DFT results

Crystal & Symmetry & Case & observed & Functional & Remark & Result \\
\hline
tetragonal MgSbBiS & P4/nmm & at 3 GPa & - & r2SCAN & - & cell parameter a 4.595 Å; c 9.231 Å; calculated density 6.595 g/cm3; mean NN distance 2.799 Å; mean bond length between the Mg site and its 4 nearest neighbours 2.922 Å \\
trigonal RuCuNi & P3m1 & - & - & PET-OMat-S (machine-learned potential) & without LO-TO splitting & highest-frequency Γ mode without LO–TO splitting 260 1/cm \\
tetragonal Sr3Ti2SnO9 & P4/mmm & +2.4% uniaxial strain along [100] & - & rigid-ion Morse (force field) & - & E_strained − E_unstrained 4.164 meV/atom; σ_uniaxial (tensile > 0) 4.309 GPa \\
tetragonal InPS4 & I-4 & +1% uniaxial strain along [100] & - & GLLB-SC & - & electron band mass 0.48 mₑ \\
MgZnHfSnO6 & R3 & +1.2% uniaxial strain along [0001] & - & PET-MAD-S 1.6 (machine-learned potential) & - & volume 11.4 Å³ per atom \\
tetragonal HfTa2NbC4 & I4/mmm & +0.75% biaxial strain in the (110) plane & - & PBEsol & - & density of electronic states g(E) within roughly 0.2 eV on either side of the Fermi level 0.291 states/eV per atom; E_strained − E_unstrained 2.534 meV/atom; direction-averaged in-plane stress σip (positive for tension) 4.998 GPa \\
monoclinic Ga6Te2Se3S & Cm & - & - & LDA & - & theoretical Eg 0.66 eV \\
Ag2TlCrF6 & P4/mnc & - & - & r2SCAN & - & net magnetic moment μ 0.30 μB/atom \\
orthorhombic Ga2AsSb & Pmm2 & - & - & PBE & - & maximum first-shell bond length around arsenic 2.554 Å \\
anatase-type ZrO2 & I41/amd & - & ZrO2 (P21/c): volume = 11.74 Å³/atom (diffraction) & WC & - & volume 14.2 Å³ per atom \\
rhombohedral HfTa2WC4 & R3m & -1% biaxial strain in the (0001) plane & - & r2SCAN & - & density of electronic states g(E) within roughly 0.4 eV on either side of the Fermi level 0.287 states/eV per atom; E_strained − E_unstrained 4.722 meV/atom; direction-averaged in-plane stress σip (positive for tension) -6.759 GPa \\
triclinic MgZnO2 & P-1 & - & MgZnO2 (alloy, P63mc): band gap = 4.5 eV (film) & PBE0@PBE & - & theoretical Eg 4.48 eV \\
monoclinic Zn3P2O8 & C2/c & +2.4% uniaxial strain along [001] & Zn3P2O8 (C2/c): a = 8.14, b = 5.63, c = 15.04 Å (on the paper's own axes); unstrained Zn3P2O8 (monoclinic, C2/c): density = 3.83 g/cm³ & PBE & - & cell parameter a 8.318 Å; b-axis length 5.613 Å; c 15.99 Å; calculated density 3.546 g/cm3; mean NN distance 1.637 Å; shortest P nearest-neighbour distance 1.526 Å \\
LaLuAl2O6 & I-42m & - & - & PBE & doubtful: it includes the strain energy of another functional's geometry & enthalpy of formation -3.18 eV per atom \\
cubic Fe3Sb & Pm-3m & - & - & PBEsol & - & enthalpy of formation 0.12 eV per atom \\
MoWTe4 & - & atomically thin sheet & - & r2SCAN & - & theoretical direct band gap 1.287 eV \\
tetragonal Zn5Se2Te3 & I-4m2 & - & - & PBEsol & - & theoretical direct band gap 0.963 eV \\
monoclinic titanium orthosilicate (TiSiO4) & C2 & at 12 GPa & - & PET-OMAD-S (machine-learned potential) & - & volume 12.1 Å³ per atom \\
ferroelectric LiNbO3 & R3c & +0.75% biaxial strain in the (0001) plane & unstrained LiNbO3 (R3c): volume = 10.62 Å³/atom (300 K, diffraction) & MACE-MPA-0 (machine-learned potential) & - & volume 11.3 Å³ per atom \\
TiSeTe & - & sheet, on the lattice of HfSeTe & - & r2SCAN+D3(BJ)-ATM & doubtful: the gap is so narrow that the bands may be crossed or inverted & theoretical Eg 0.10 eV \\
TaNbAsP & Imm2 & +1% uniaxial strain along [100] & - & PW91 & doubtful & density of electronic states g(E) within roughly 0.2 eV on either side of the Fermi level 0.152 states/eV per atom \\
trigonal ZrNb2N3 & P-3m1 & at 2 GPa & - & PET-MAD-S 1.6 (machine-learned potential) & - & volume 11.2 Å³ per atom \\
hexagonal SrIn2SbP & P63mc & - & - & PBE & - & cell parameter a 4.386 Å; c 18.62 Å; calculated density 5.032 g/cm3; mean NN distance 2.863 Å; shortest Sb nearest-neighbour distance 2.845 Å; maximum first-shell bond length around antimony 2.845 Å \\
rock-salt LaAs & Fm-3m & - & - & PBEsol & without LO-TO splitting & highest-frequency Γ mode without LO–TO splitting 130 1/cm \\
hexagonal HfWN2 & P-6m2 & - & - & PBE & - & enthalpy of formation -0.73 eV per atom \\
Hf3V2CN4 & R-3m & - & - & r2SCAN+rVV10 & - & density of electronic states g(E) within roughly 0.2 eV on either side of the Fermi level 0.441 states/eV per atom \\
orthorhombic KCoMnO4 & Pmmn & - & - & r2SCAN & - & largest local magnetic moment (spin contribution) 2.940 μB \\
cubic Sr2HfGeO6 & Fm-3m & - & - & r2SCAN & - & enthalpy of formation -3.15 eV per atom \\
tetragonal Ca2TiSnO6 & P4/mmm & - & - & PBEsol & - & theoretical Eg 1.83 eV \\
monoclinic TlInBi2F8 & Cm & +1% uniaxial strain along [100] & - & HSE06@PBE & - & theoretical direct band gap 4.560 eV \\
CaCu5-type lanthanum pentanickel & - & -1.6% biaxial strain in the (0001) plane & - & PW91 & - & net magnetic moment μ 0.23 μB/atom \\
rhombohedral SrCeH6 & R-3m & +2.25% shear strain between [0001] and [1-100] & - & PBEsol & - & mean NN distance 2.119 Å; shortest Ce nearest-neighbour distance 2.242 Å; maximum first-shell bond length around cerium 2.469 Å \\